Calculated properties

When Pb5S2I6 (#12) is calculated with DFT (r2SCAN), the average volume per atom is 37.5 Å3/atom. Experiment gives it a volume of 35.26 Å³/atom (diffraction).
We ran SCAN on CsCuZrS3 (#63) and found that its average volume per atom is 24.0 Å3/atom.
We ran r2SCAN+D4 on beta-MnB and found that its average volume per atom is 8.2 Å3/atom. When it is measured, the volume is 8.59 Å³/atom (300 K, diffraction).
We ran revTPSS on Cu2MnAl Heusler alloy (Fm-3m) and found that its average volume per atom is 12.5 Å3/atom. In the lab, it shows a volume of 13.17 Å³/atom (diffraction).
When stibnite (Sb2S3) is calculated with LAK, the average volume per atom is 27.9 Å3/atom. In the lab, Sb2S3 (Pnma) shows a volume of 24.16 Å³/atom (diffraction).
When brucite Mg(OH)2 (P-3m1) is calculated with rVV10, the average volume per atom is 8.2 Å3/atom. In the lab, Mg(OH)2 (P-3m1) shows a volume of 8.15 Å³/atom (diffraction).
When FeOCl (Pmmn) is calculated with PBE+U, the average volume per atom is 19.2 Å3/atom. In experiments on it, the volume is 16.47 Å³/atom (diffraction).
When Mg7Si4O14(OH)2 (C2) is calculated with rVV10, the average volume per atom is 9.6 Å3/atom. As measured, Mg7Si4O14(OH)2 (Pmma) has a volume of 9.28 Å³/atom (diffraction).
We ran B3LYP on PtS (#131) and found that its average volume per atom is 19.6 Å3/atom. Measurements on it find a volume of 18.36 Å³/atom (diffraction).
We ran BEEF-vdW on chalcopyrite AgAlS2 and found that its average volume per atom is 22.1 Å3/atom. As measured, it has a volume of 20.80 Å³/atom (diffraction).
We ran DFT (r2SCAN) on L12 FePd3 (#221) and found that its average volume per atom is 14.4 Å3/atom.
When SrCu2O2 (#141) is calculated with LAK, the average volume per atom is 15.3 Å3/atom.
We ran rVV10 on LaAuSb2 (#129) and found that its average volume per atom is 27.4 Å3/atom. In experiments on it, the volume is 25.66 Å³/atom (diffraction).
When V4O7 (#2) is calculated with vdW-DF-cx, the average volume per atom is 9.9 Å3/atom. When it is measured, the volume is 9.82 Å³/atom (diffraction).
We ran vdW-DF2 on alpha-MnAs (P63/mmc) and found that its average volume per atom is 18.4 Å3/atom. As measured, MnAs (Pnma) has a volume of 16.73 Å³/atom (diffraction).
When clinopyroxene LiCrGe2O6 (#14) is calculated with AM05, the average volume per atom is 10.9 Å3/atom. When it is measured, the volume is 10.79 Å³/atom (295 K, diffraction).